Simulation summary

We ran HSE on substitutional As on the O site (site 2 of 4) in O<sub>2</sub>Ti-B (1/24 substitution) and found that its unit-cell parameter a is 12.11 Å, its unit-cell parameter b is 3.710 Å, its length of lattice vector c is 6.701 Å and its relative variation of the volume per atom is 1.795 %.

We ran TASK on substitutional Ge on the Te site in Sb<sub>2</sub>Se<sub>2</sub>Te in R3m, no. 160 (1/7 substitution) and found that its computed largest gap near E<sub>F</sub> is 0.370 eV and its computed energy gap between occupied and unoccupied states is 0.154 eV.

When the (110) surface of Ba2MgBi2 in Cmc21 (4.8 Å film) is calculated with r²SCAN, the surface energy is 0.52 J/m^2.

We ran HSE on the (10-10) face of HfNi<sub>3</sub>Zn<sub>2</sub> in P-3m1, no. 164 (3.6 Å thick film) and found that its average DOS within approximately ±0.2 eV of the Fermi level is 0.301 states/eV per atom.

When a sheet of ZrS2Br2 in C2/m (2 layers) is calculated with rVV10, the ionization energy is 6.25 eV.

We ran LDA on neutral Zr on the Hf site in C<sub>3</sub>Hf<sub>2</sub>Zr<sub>2</sub> in P-1, no. 2 (cell size N<sub>atoms</sub> = 28) and found that its average DOS within approximately ±0.4 eV of the Fermi level is 0.349 states/eV per atom.

When the (110) face of CoNbTi<sub>2</sub> in P4/mmm, no. 123 (4.2 Å thick film) is calculated with r²SCAN, the surface energy is 2.01 J/m^2.

Experimentally, Cd0.25Zn0.75S (alloy, P63mc) has a band gap of 3.2 eV (film, optical absorption). We ran GGA-PBEsol on the (11-20) face of ordered Cd<sub>0.25</sub>Zn<sub>0.75</sub>S in R3m, no. 160 (3.9 Å thick film) and found that its computed min. direct gap is 2.677 eV.